Calculated properties

At the r2SCAN level, TaNi2Ga (Fm-3m) shows a volume of 13.0 Å³/atom. Measurements on it find a volume of 13.05 Å³/atom (diffraction).

According to HSE06, a Ru-for-Ir substitution (Ru_Ir) in tetragonal Ba2IrGaN (P4/mmm, #123) (1 in 6) has a density of states within about 0.4 eV of the Fermi level of 0.498 states/eV per atom.

According to rev-vdW-DF2, rhombohedral Al2PbBr6 (R3, #146) has a mean electron effective mass of 1.67 m_e.

At the r²SCAN+SOC level, the (100) surface of Au3Ag7 (C2/m) (14.4 Å film) shows a work function of 4.43 eV.

According to optB88-vdW, monoclinic MnFe2PtNi2 (Pm, #6) (remark: doubtful: it includes the strain energy of another functional's geometry) has a formation energy of -0.07 eV/atom.

At the vdW-DF-C09 level, Ge substituting for Zn in ZnTa2O6 (P42/mnm) (1 in 4) (remark: doubtful: it includes the strain energy of another functional's geometry) shows a substitution energy of 1.65 eV.

At the PBEsol level, a Li-for-Ag substitution (Li_Ag) (10-fold site) in monoclinic Ag3Te2 (P2, #3) (1 in 18) shows a density of states within about 0.4 eV of the Fermi level of 0.448 states/eV per atom.

At the evGW@r²SCAN level, trigonal CsScHgF6 (P312, #149) shows a calculated widest gap near the Fermi level of 8.195 eV and a calculated gap between filled and empty levels of 8.195 eV.

At the r2SCAN level, a Mo-for-Ta substitution (Mo_Ta) in orthorhombic Bi3TaO7 (C2221, #20) (1 in 4) shows a net spin moment of the cell of 1 μB.

According to r²SCAN+D3(BJ)-ATM, a Mo-for-Si substitution (Mo_Si) in orthorhombic beryllium silicon nitride (Pna21, #33) (1 in 8) has a calculated gap between filled and empty levels of 1.530 eV.

According to HSE06, the (100) surface of LaPdCuSn2 (P4/nmm) (6.7 Å film) has a density of states within about 0.2 eV of the Fermi level of 0.596 states/eV per atom.

According to LDA, cubic TaRuCoZn (F-43m, #216) has a density of states within about 0.2 eV of the Fermi level of 0.176 states/eV per atom and a mean Fermi velocity of 3.658 10⁵ m/s.

According to HSE06, a Pt-for-Ru substitution (Pt_Ru) (next to 6 Ru and 8 Ti) in tetragonal ScTi2Ru3 (P4/mmm, #123) (1 in 12) has a density of states within about 0.4 eV of the Fermi level of 0.196 states/eV per atom.

According to WC, perovskite lanthanum yttriate (remark: doubtful: it includes the strain energy of another functional's geometry) has a formation energy of -3.62 eV/atom.

According to PBEsol, Zr substituting for Bi in tetragonal zircon BiVO4 (I41/amd) (1 in 6) has a calculated widest gap near the Fermi level of 2.405 eV and a calculated gap between filled and empty levels of 0.000 eV.

At the HSE06 level, MnFe2CoNi2 (P4mm) shows a calculated band gap of 0.00 eV.

At the r2SCAN level, a (11-20)-oriented surface of trigonal LaTiNi2Ge2 (P-3m1, #164) (6.1 Å film) shows a mean distance to the nearest neighbour of 2.497 Å, a distance between the film's outermost nuclei of 4.243 Å and a shortest distance between two atoms of 2.366 Å.

According to r2SCAN, a Ni-for-Cu substitution (Ni_Cu) (8-fold site) in tetragonal Ag5Cu4 (I4/mmm, #139) (6.25% Ni) has a lattice constant a of 2.861 Å, a lattice constant c of 32.27 Å, a mean distance from the doped site to its 8 nearest neighbours of 2.445 Å and a change in volume per atom of -0.212 %.

At the TM level, a free-standing 2D crystal of monoclinic W5S7Se3 (Cm, #8) (1 layer) (remark: doubtful: it includes the strain energy of another functional's geometry) shows a formation energy of -0.79 eV/atom.

At the r2SCAN level, neutral Ba on the Ca site (Ba_Ca) in tetragonal Ba9SrCa2 (P4/mmm, #123) (24-atom cell, from the pure elements) shows a formation energy of -0.03 eV.

According to TM, a Nb-for-Mo substitution (Nb_Mo) in hexagonal W2MoSe2Te4 (P-6m2, #187) (1 in 4) (remark: doubtful: the moment doesn't fit the electron count, so bands are partly filled on this k-mesh) has a net spin moment of the cell of 0.545 μB and a largest spin moment on one atom of 0.074 μB.

At the r²SCAN+SOC level, Rb2RuCl4Br2 (I4/mmm) shows a net magnetic moment of 0.22 μB/atom.

According to optB88-vdW, a (311)-oriented surface of cubic platinum digermanide (Fm-3m, #225) (9.0 Å film) has a density of states within about 0.2 eV of the Fermi level of 0.439 states/eV per atom.

At the r2SCAN level, Cd substituting for Sn (site 1 of 3) in Ba2Pt3AgSn4 (P-4m2) (1 in 16) shows a density of states within about 0.4 eV of the Fermi level of 0.489 states/eV per atom.